In experiments on CdTe (F-43m), the volume is 34.01 Å³/atom (diffraction). With BLYP, we obtain for wurtzite cadmium(II) telluride (P63mc, hexagonal) a mean atomic volume of 37.8 Å³ per atom.